When monoclinic Cd4MgO5 (Cm) (uniaxial strain ∥ [010]: +2%) is calculated with PBEsol, the lattice parameter a is 11.62 Å, the b-axis lattice constant is 3.549 Å, the length of lattice vector c is 8.565 Å, the density is 6.052 g/cc, the mean nearest-neighbour (NN) spacing is 2.103 Å and the shortest O–X distance (X in the first shell) is 1.973 Å.
In the lab, LaO4Ta (monoclinic P21/c) shows an electronic permittivity of 4.63 (ceramic, 300 K, infrared reflectivity fit). We ran PBEsol on orthorhombic LaO4Ta (Cmmm) and found that its min. optical phonon freq. at Γ (imag. as negative) is -150.2 cm-1 and its direction-averaged optical dielectric constant is 5.059.
When tetragonal CaLi2RbSe4 (I4mm) (constrained to the RbLi2BaSe4 lattice) is calculated with LDA, the mean nearest-neighbour (NN) spacing is 2.793 Å and the average distance from the Ca site to its 12 nearest neighbors is 3.248 Å.
When orthorhombic MnSe (Pmc21) (uniaxial strain ∥ [100]: -2%) is calculated with PET-OMat-S+D3(BJ) (machine-learned potential) (remark: doubtful), the elastic strain energy is 1.212 meV/atom and the σ_uniaxial (tensile > 0) is -0.773 GPa.
When CdZn2SSe2 (P3m1) is calculated with r2SCAN, the lattice parameter a is 4.051 Å, the length of lattice vector c is 9.955 Å, the density is 5.083 g/cc and the mean nearest-neighbour (NN) spacing is 2.423 Å.
When SnPtTe4 (P2/m) is calculated with LDA (VWN), the near-Fermi-level density of states (DOS, window half-width ≈ 0.2 eV) is 0.424 states/eV per atom.
We ran r2SCAN+rVV10+SOC on trigonal C3Si2Sn3 (P3m1) and found that its enthalpy of formation is 0.58 eV per atom.
We ran PBE on trigonal BGaNP (P3m1) and found that its Debye temperature from elastic constants is 750.6 K.
Experiment gives MnS2 (Pa-3) an ordered moment of 5 μB (for Mn, 4.2 K). When MnS2 (Fd-3m) is calculated with r2SCAN, the near-Fermi-level density of states (DOS, window half-width ≈ 0.4 eV) is 0.127 states/eV per atom, the spin polarization around the Fermi energy is 34.18 % and the largest local spin magnetic moment μ_spin is 3.023 Bohr magnetons.
When BaSrZr2O6 (Pmm2) is calculated with MACE-MPA-0 (machine-learned potential), the shear modulus (VRH average) is 73.70 GPa, the Young's modulus (Voigt–Reuss–Hill average) is 188.6 GPa, the Voigt-Reuss-Hill Poisson ratio ν_VRH is 0.280, the longitudinal sound speed in the polycrystalline material is 6.604 km/s, the transverse sound velocity vt of the polycrystalline aggregate is 3.654 km/s and the Debye temperature from elastic constants is 489.9 K.
When FeGeSi (Ima2) is calculated with PET-OMat-S (machine-learned potential), the bulk modulus K is 142 GPa.
We ran SevenNet-l3i5 (machine-learned potential) on rock-salt TiN (Fm-3m) (-1% uniaxial strain along [001]) and found that its min. optical phonon freq. at Γ (imag. as negative) is 480.6 cm-1.
We ran r2SCAN on tetragonal GeSc2Se2Te2 (I-4m2) (+1.6% equibiaxial strain in (001)) and found that its atomic volume is 27.4 Å3/atom.
Measurements on Pt (Fm-3m) find a shear modulus of 61 GPa (fcc), a Young's modulus of 172 GPa (293 K), a C11 of 346.7 GPa (single crystal, 300 K) and a C12 of 250.7 GPa (single crystal, 300 K). When fcc Pt is calculated with r2SCAN, the near-Fermi-level density of states (DOS, window half-width ≈ 0.2 eV) is 1.747 states/eV per atom, the average Fermi velocity is 4.292 10⁵ m/s, the shear modulus (VRH average) is 54.70 GPa, the Young's modulus (Voigt–Reuss–Hill average) is 153.9 GPa, the stiffness matrix element C11 is 333.4 GPa and the stiffness matrix element C12 is 244.5 GPa.
We ran PBE on elpasolite Cs2F6InK (Fm-3m) (+4.5% [110]/[001] shear strain) and found that its conduction-band effective mass is 0.57 m_e.
When trigonal STeW (P-3m1) (ordering with P-3m1 symmetry, 10% of pairs unlike) is calculated with PBE+D3(BJ), the atomic volume is 20.7 Å3/atom.
When PtCoNi2Ge2Si2 (Pm) is calculated with PET-OMat-S (machine-learned potential), the atomic volume is 13.6 Å3/atom.
When monoclinic Ba2O6SeTe (Pm) is calculated with SevenNet-l3i5 (machine-learned potential), the shear modulus (VRH average) is 18.67 GPa, the Young's modulus (Voigt–Reuss–Hill average) is 48.11 GPa, the Voigt-Reuss-Hill Poisson ratio ν_VRH is 0.289, the longitudinal sound speed in the polycrystalline material is 3.530 km/s, the transverse sound velocity vt of the polycrystalline aggregate is 1.924 km/s and the Debye temperature from elastic constants is 239.4 K.
When tetragonal CSi6Sn (P-42m) (uniaxial strain ∥ [001]: +0.75%) is calculated with PBE, the elastic strain energy is 0.350 meV/atom and the σ_uniaxial (tensile > 0) is 0.793 GPa.
When orthorhombic C5HfTa2V2 (Immm) (+1.6% equibiaxial strain in (010)) is calculated with r2SCAN, the distance from tantalum to the furthest atom in its first coordination sphere is 2.314 Å and the (010) out-of-plane strain is -0.658 %.
When CuReO4 (Fd-3m) is calculated with HSE06, the computed bandgap energy is 2.86 eV.
When tetragonal Ir2Pd (I4/mmm) (-0.8% equibiaxial strain in (001)) is calculated with PBEsol, the (001) out-of-plane strain is 0.847 %.
When monoclinic CGe3Si8 (Cm) (uniaxial strain ∥ [100]: -1.5%) is calculated with GFN1-xTB (tight binding), the atomic volume is 21.2 Å3/atom.
When Sr2HfTiO6 (Pmm2) (-1% uniaxial strain along [010]) is calculated with PBEsol (remark: doubtful), the hole conductivity effective mass (directional harmonic mean) is 1.293 m_e.
We ran PBEsol on tetragonal NbRu2Ta (P4/mmm) (+1.5% equibiaxial strain in (100)) and found that its atomic volume is 15.9 Å3/atom.
Experiment gives unstrained O2Zr (tetragonal, P42/nmc) a = 5.11 Å (face-centred fluorite-type cell) and a density of 6.1 g/cm³. When tetragonal O2Zr (P42/nmc) (+2% equibiaxial strain in (110)) is calculated with PBEsol, the lattice parameter a is 3.608 Å, the length of lattice vector c is 5.280 Å, the density is 5.957 g/cc, the mean nearest-neighbour (NN) spacing is 2.074 Å, the shortest Zr–X distance (X in the first shell) is 2.074 Å and the distance from zirconium to the furthest atom in its first coordination sphere is 2.074 Å.
When hexagonal SeZr3 (P6322) is calculated with PBEsol (remark: without LO-TO splitting), the highest phonon wavenumber at q = 0 (without LO–TO splitting) is 311 cm-1.
As measured, unstrained AlO3Sc (Pnma) has a volume of 9.30 Å³/atom (283 K, diffraction). We ran PBEsol on AlO3Sc perovskite (+1.5% equibiaxial strain in (010)) and found that its atomic volume is 9.4 Å3/atom.
When trigonal GeIn3SbSe7 (P3m1) is calculated with PBEsol (remark: doubtful: it includes the strain energy of another functional's geometry), the enthalpy of formation is -0.40 eV per atom.
We ran PBE on orthorhombic Al7As4GaP4 (Pmm2) and found that its enthalpy of formation is -0.53 eV per atom.
We ran optB88-vdW on W2Mo2Se3Te5 (P3m1) (+2% uniaxial strain along [0001]) and found that its computed bandgap energy is 0.38 eV.
When monoclinic CdMg2O4Zn (Pm) (+1.6% equibiaxial strain in (001)) is calculated with HSE06@PBE, the computed bandgap energy is 2.65 eV.